Calculated properties

Al3Ir (space group No. 221); r2SCAN+rVV10; volume: 14.1 Å³ per atom
Sn6Cu5Co (space group No. 164), +2% uniaxial deformation along [1-100]; PET-OMat-S (machine-learned potential); volume: 19.0 Å³ per atom
AgW (space group No. 221); MACE-MPA-0 (machine-learned potential); volume: 16.7 Å³ per atom
Sc2O2Se (space group No. 139), pressurized to 6 GPa; CHGNet 0.3.0 (machine-learned potential); volume: 13.9 Å³ per atom
PdSeTe (space group No. 156); r2SCAN+rVV10; volume: 22.0 Å³ per atom
CeNO4 (space group No. 141); PBE; volume: 12.2 Å³ per atom
LiAg3 (space group P63/mmc); PBE; volume: 17.2 Å³ per atom
TiZrBa2O6 (space group No. 25); r2SCAN; volume: 14.0 Å³ per atom
Co3NiGeSi3 (space group R3); SevenNet-l3i5 (machine-learned potential); volume: 11.4 Å³ per atom
cubic SrRuO3 (space group Pm-3m); r2SCAN; volume: 12.2 Å³ per atom [lab value: SrRuO3 (Pnma): volume = 12.08 Å³/atom (diffraction)]
Cd3S2Se (space group No. 10); LDA; volume: 20.3 Å³ per atom
SeMoS6 (space group No. 123), pressurized to 4 GPa; vdW-DF-C09; volume: 25.7 Å³ per atom
WSSe (space group No. 156); PET-OMAD-S+D3(BJ) (machine-learned potential); volume: 17.6 Å³ per atom
CrMgF5 (space group No. 15); PBE+U; volume: 12.6 Å³ per atom
Ni2Co3Si10 (space group No. 71); PET-OMat-S (machine-learned potential); volume: 12.9 Å³ per atom
MnPdSi (space group No. 189); PET-OMat-S (machine-learned potential); volume: 13.6 Å³ per atom
C15 ScAl2 (space group Fd-3m), +1.5% biaxial strain in the (001) plane; PET-OMat-S (machine-learned potential); volume: 18.6 Å³ per atom
ordered Ga0.5Al0.5P (space group No. 156); PET-OMat-S+D3(BJ) (machine-learned potential); volume: 20.2 Å³ per atom
TaScO2Te2 (space group No. 156); PBE+D3(BJ); volume: 19.0 Å³ per atom
Mg3ZnF8 (space group Imm2); PBE; volume: 11.8 Å³ per atom
ordered Si2.5Ge0.5P4 (space group No. 6); PBE; volume: 20.7 Å³ per atom
AlGa3N2P2 (space group No. 156); PET-OMat-S (machine-learned potential); volume: 16.0 Å³ per atom
ordered Sn0.2Si0.8C (space group No. 156), -2% uniaxial deformation along [0001]; PBE; volume: 11.5 Å³ per atom
tetragonal perovskite lead titanate, +1.5% uniaxial deformation along [110]; SevenNet-0 (machine-learned potential); volume: 14.2 Å³ per atom [lab value: unstrained PbTiO3 (P4mm): volume = 12.66 Å³/atom (90 K, diffraction)]
WNb2CN2 (space group No. 156), -0.8% uniaxial deformation along [0001]; PBE; volume: 10.8 Å³ per atom
ferroelectric lithium niobate (space group No. 161); PET-MAD-S 1.6 (machine-learned potential); volume: 10.5 Å³ per atom [lab value: volume = 10.63 Å³/atom (293 K, diffraction)]
SnTiSr2O6 (space group No. 87), +3% uniaxial deformation along [110]; PBE; volume: 13.2 Å³ per atom
B3 aluminum antimonide, pressurized to 4.5 GPa; revTPSS; volume: 27.5 Å³ per atom [lab value: AlSb (F-43m) at ambient pressure: volume = 28.86 Å³/atom (diffraction)]
Bi5Mn10Nb (space group No. 97); PBE; volume: 19.2 Å³ per atom
Ni2InSn (space group Fm-3m); optB88-vdW; volume: 16.1 Å³ per atom
Bi4AsO4I (space group No. 12); LDA; volume: 19.4 Å³ per atom
Ga4Ta2ScYAs4 (space group No. 21), +2% uniaxial deformation along [100]; MACE-MPA-0 (machine-learned potential); volume: 17.3 Å³ per atom